Computed values

Compound	Space group	Case	experiment	Theory	Volume [Å³/atom]
CdI2-type tin diselenide	-	under 3 GPa pressure	SnSe2 (P-3m1) at ambient pressure: volume = 25.64 Å³/atom (diffraction)	DFT-LDA	23.4
ordered Ge₀.₃Si₀.₇	Cm, monoclinic	under biaxial strain of -1% in the (100) plane	-	DFT (PBE)	21.1
Hf1 Ni2 Pt1 Si4	Pm, monoclinic	-	-	DFT (PBEsol)	14.3
CrAsP4	Pna21	-	-	DFT (PBE)	16.3
L12 Ni₃Mn	Pm3̄m, cubic	-	volume = 11.60 Å³/atom (diffraction)	DFT (PBEsol)	10.8
ordered ZnS₀.₅Te₀.₅	R3m, rhombohedral	-	-	PET-OMat-S (machine-learned potential)	24.8
C3 Ge3 Si2	Amm2, orthorhombic	-	-	DFT (PBE)	14.7
Nd2Fe4Al3C3	Cmcm	-	-	DFT (PBE)	13.8